Calculated properties

According to r2SCAN, a Ti_Bi center (site 1 of 2) in bismuth gallium aluminum oxide Bi2GaAlO6 [R3, No. 146] (1/8 substitution) has a substitution energy of -3.19 eV. At the PBEsol+U level, a P_Se center (site 2 of 3) in ZnCr2O2Se2 [Cm, No. 8] (1/8 substitution) (remark: doubtful: the moment doesn't fit the electron count, so bands are partly filled on this k-mesh) shows a total spin moment per cell of 23.12 μ_B and a maximum local spin moment of 3.225 μ_B. At the vdW-DF-cx level, the (100) face of Ga3AsP2 [Cmc21, No. 36] (11.6 Å thick film) shows an electron affinity χ of 3.76 eV. According to r2SCAN, H2Zn4AsPO10 [P1, No. 1] has an average distance from As to its 4 nearest neighbors of 1.698 Å. At the PET-MAD-S 1.6 (machine-learned potential) level, MgCdHgTe3 [Imm2] shows a V/N of 34.8 Å3/atom. At the PBE level, the (11-20) surface of SiGe [P-3m1] (9.9 Å film, hydrogen-capped) shows a distance between the slab's top and bottom atomic planes, not counting H of 8.004 Å and a d_min (non-H atoms only) of 2.365 Å. At the PBEsol+SOC level, a film, in (001) orientation, of Sc-Au compound ScAu2 (thickness: approx. 13 Å) shows a work function φ of 4.93 eV. According to TPSS, a Sb_Sn center in Au-Sn compound Au5Sn [R32, No. 155] (1/4 substitution) (remark: doubtful: it includes the strain energy of another functional's geometry) has a substitution energy of 0.46 eV. According to HSE06, Pb substituting for Al (site 2 of 3) in GaAlP2 [P3m1] (1 in 9) (remark: doubtful) has a total spin moment per cell of 0.999 μ_B. In experiments on InP (F-43m), the volume is 25.03 Å³/atom (diffraction). At the GFN1-xTB (tight binding) level, zinc-blende InP [F-43m, No. 216] shows a V/N of 26.7 Å3/atom. Experiment gives bulk TaSe2 (P63/mmc) a band gap of 0 eV (a metal, no gap). At the PBE+D3(BJ) level, a free-standing 2D crystal of tantalum selenide TaSe2 [P63/mmc, No. 194] (4 monolayers) shows a computed bandgap energy of 0.00 eV. According to r2SCAN, a Va_Hg⁰ center in CdHgSSe [R3m, No. 160] (simulation box of 28 atoms) (remark: doubtful) has a total spin moment per cell of 0.477 μ_B and a maximum local spin moment of 0.051 μ_B. When W0.5Mo0.5Se2 (monolayer, P63/mmc) is measured, the optical gap is 1.63 eV (monolayer, 12 K, photoluminescence). According to LDA, a free-standing 2D crystal of ordered W0.5Mo0.5Se2 [Pmma, No. 51] (1 monolayer) has a computed bandgap energy of 1.51 eV. According to LAK, the (100) face of γ-P3N5 (3.9 Å thick film) (remark: doubtful: it includes the strain energy of another functional's geometry) has an E_surf of 2.89 J m-2. At the PET-OMat-S+D3(BJ) (machine-learned potential) level, the (010) surface of Ti2PtNiSi2 [Pmc21] (7.2 Å film) shows an E_surf of 2.99 J m-2. When SiO2 (amorphous) is measured, the ionisation energy is 9.4 eV. At the PBEsol level, the (0001) face of α-quartz SiO2 (7.3 Å thick film) shows an ionization energy of 8.50 eV. At the PBE level, a Sb_Pb center (site 1 of 3) in Pb3Sn2S2Se3 [Cm, No. 8] (1/9 substitution) (remark: doubtful: it includes the strain energy of another functional's geometry) shows a substitution energy of 1.27 eV. According to PBE+D3, the (110) surface of K6Cl5Br [P2/m] (7.9 Å film) (remark: doubtful: it includes the strain energy of another functional's geometry) has an E_surf of 0.51 J m-2. According to PET-OMAD-S (machine-learned potential), the indium gallium aluminum phosphide In5Ga2AlP8 [Pm, No. 6] has an E_f of -0.28 eV atom⁻¹. According to PBEsol, a C_N center in zirconium nitride Zr2N [P42/mnm, No. 136] (1/8 substitution) has a density of states within about 0.4 eV of the Fermi energy of 0.527 states/eV per atom. According to PBE+D3, a Cd_Au center in rubidium gold oxide Rb3AuO2 [R-3c, No. 167] (1/4 substitution) (remark: doubtful: the moment doesn't fit the electron count, so bands are partly filled on this k-mesh) has a total spin moment per cell of 0.554 μ_B and a maximum local spin moment of 0.089 μ_B. According to LDA, a Ti_Ge⁰ center (site 3 of 3) in ordered TiGe0.75Si1.25 [C2, No. 5] (36-atom supercell, elemental reference states) (remark: doubtful: it includes the strain energy of another functional's geometry) has a defect formation energy of 0.44 eV. At the AM05 level, the indium gallium aluminum arsenide InGa2AlAs4 [R3m, No. 160] shows a computed bandgap energy of 0.00 eV. At the rev-vdW-DF2 level, SnBiSbTe4 [R3m] (remark: doubtful: the gap is so narrow that the bands may be inverted) shows a directionally averaged hole effective mass (harmonic mean) of 0.071 m0.